| Compound | Space group | Method | Bulk modulus [GPa] | experiment |
|---|---|---|---|---|
| aluminium phosphide | P-6m2 | DFT-r2SCAN | 96 | AlP (F-43m): bulk modulus 95 GPa |
| In2AlP2Sb | Imm2 | PET-OMat-S (machine-learned potential) | 54 | - |
| Cd2InAlO5 | P63/mmc | MACE-MPA-0 (machine-learned potential) | 128 | - |
| Pt2LiZn | P4/mmm | PET-OMAD-S (machine-learned potential) | 149 | - |
| Fe3AlO6 | R3 | rigid-ion Morse (force field) | 241 | - |
| InGaN2 | P4/mmm | PET-OMat-S (machine-learned potential) | 172 | - |
| rock-salt zirconium monocarbide | Fm-3m | WC | 238 | bulk modulus 223.1 GPa |
| YP | Fm-3m | DFT-PBEsol | 92 | - |
| fluorite-type ScH2 | Fm-3m | DFT-r2SCAN | 102 | bulk modulus 114 GPa |
| RhAl | R-3m | DFT-r2SCAN | 189 | - |
| CoCu2Ag3In6 | P2/m | PET-OMat-S (machine-learned potential) | 69 | - |
| NaInS2 | I-42d | PET-MAD-S 1.6 (machine-learned potential) | 32 | - |
| B2 ruthenium monosilicide | - | MACE-MPA-0 (machine-learned potential) | 308 | - |
| La3Al | Pm-3m | DFT-PBEsol | 43 | - |
| cesium tin(IV) bromide | Fm-3m | PET-MAD-S 1.6 (machine-learned potential) | 11 | bulk modulus 11 GPa (powder, synchrotron X-ray diffraction to 20 GPa) |
| calcium metaniobate | Fm-3m | DFT-r2SCAN | 204 | - |
| MoSi3C4 | P3m1 | GFN1-xTB (tight binding) | 164 | - |
| SZO | P4/mbm | rigid-ion Morse (force field) | 163 | SrZrO3 (Pnma): bulk modulus 157 GPa (powder, quoted from McKnight et al. and Knight and Bull) |
| YSc2InN4 | P2/m | r2SCAN+D3(BJ) | 196 | - |
| InGa2AlO6 | R3 | SevenNet-0 (machine-learned potential) | 182 | - |
| antiperovskite Sr3PbO | - | revPBE | 38 | - |
| Co6PtNi | P-6m2 | SevenNet-l3i5 (machine-learned potential) | 186 | - |
| GaAlNP | P3m1 | MACE-MPA-0 (machine-learned potential) | 95 | - |
| Pd3HgC | Pm-3m | MACE-MPA-0 (machine-learned potential) | 134 | - |
| YAlN2 | P3m1 | DFT-PBEsol | 138 | - |
| HgZn2STe2 | P3m1 | PET-OMat-S (machine-learned potential) | 43 | - |
| Hf3Zr4N7 | C2/m | PET-OMat-S (machine-learned potential) | 243 | - |
| lithium bismuthate | R-3 | SevenNet-l3i5 (machine-learned potential) | 63 | - |
| BaSrZr2O6 | Pmm2 | MACE-MPA-0 (machine-learned potential) | 143 | - |
| La3Si2N3O4 | I-4m2 | SevenNet-0 (machine-learned potential) | 177 | - |
| nickel | Fm-3m | DFT-PBEsol | 228 | bulk modulus 180 GPa (fcc, approximate value) |
| wurtzite boron antimonide | - | AM05 | 98 | - |